First-principles data

Compound & Space group & System & lab value & Method & Result \\
\hline
Y$_{15}$C$_{19}$ & #128 & - & - & DFT (r2SCAN) & shear strain at the peak stress 25 %; ideal shear strength of the (001) planes along a 12.79 GPa \\
Al$_5$Ni & #140 & - & - & r²SCAN+DMFT at 600 K with a fixed double counting, paramagnetic & paramagnet's gap by DMFT 0.0 eV; mass enhancement by DMFT 1.03; electronic heat capacity coefficient γ by DMFT, per formula unit 2.7 mJ/(mol K²); largest instantaneous local moment along one axis by DMFT 0.94 μB; paramagnet's largest lasting local moment along one axis by DMFT 0.00 μB \\
Heusler MnCo$_2$Si & - & - & ordered moment = 3.6 μB (L21, for Mn), saturation magnetisation = 1.27 T (full Heusler) & DFT (r2SCAN) & largest atomic moment 3.08 μB; magnetisation 1.34 T; size of the spin polarisation at Fermi level 100 %; lead of parallel spins over the best other order 182 meV per magnetic atom \\
SbAs$_3$Te$_6$ & #11 & - & - & AMSET (on r²SCAN's bands) & mobility of electrons in the cell 153.7 cm²/(V s); mobility of holes in the cell 74.4 cm²/(V s) \\
MgB$_2$O$_4$ & #15 & - & - & derived from r²SCAN and from diffusion Monte Carlo on cohesion (with LDA's fixed nodes) & cohesive energy per volume by diffusion Monte Carlo 0.810 eV/Å³ \\
orthorhombic Sb$_2$Se$_3$ & - & - & volume = 26.92 Å³/atom (diffraction) & r²SCAN+rVV10 & volume 27.9 Å³ per atom \\
As16S17 & P2 & - & - & HSE06+D3 & energy of formation -0.10 eV per atom \\
AlIn$_2$Sb$_3$ & #119 & - & - & r²SCAN+rVV10 & energy of formation -0.21 eV per atom \\
RbNa2AuO2 & Pnnm & - & - & DFT (r2SCAN) & density 5.33 g/cm³; energy above competing phases -14 meV/atom; cohesive energy 3.19 eV/atom \\
Th$_4$Ge$_3$N$_2$ & #12 & - & - & DFT (r2SCAN) & shear modulus 44 GPa; Young's modulus 110 GPa \\
Sr3Ga3NbSi2O14 & P321 & - & - & DFT (r2SCAN) & net moment 0.00 μB per atom \\
K2CdZnF6 & Fm-3m & - & - & hybrid DFT (HSE06) & calculated least direct gap 5.60 eV; calculated band gap with spin-orbit coupling 5.59 eV \\
GeI3 & Pnma & (210) surface & - & r²SCAN+rVV10 & surface energy 0.11 J/m² \\
Sr$_2$H$_3$I & #164 & - & - & DFT (r2SCAN) & density 4.25 g/cm³; energy above competing phases 2 meV/atom; cohesive energy 2.99 eV/atom \\
CoMnAs & #62 & - & - & DFT (r2SCAN) & shear modulus 67 GPa; Young's modulus 161 GPa \\
2H-CuYO$_2$ & #194 & - & - & hybrid DFT (HSE06) & calculated least direct gap 4.06 eV \\